1. Ba$_{2}$HPPd (P2$_{1}$/m): HSE computed E$_{g}$^dir 1.177 eV
2. BaCrO4 (I41/amd), (100) surface, 7.8 Å film: r²SCAN computed E$_{g}$^dir 2.918 eV [observed: bulk BaCrO4 (Pnma): band gap 2.6 eV]
3. (11$\bar{2}$0)-oriented AuK$_{5}$P$_{2}$ surface (R$\bar{3}$m), 5.6 Å slab: HISS+SOC computed E$_{g}$^dir 0.398 eV
4. germanium monosulfide (GeS) (P6$_{3}$mc), freestanding sheet, layer count 1: HSE computed E$_{g}$^dir 3.508 eV [observed: bulk GeS (Pnma): smallest direct gap 1.59 eV (single crystal, 295 K, photoreflectance)]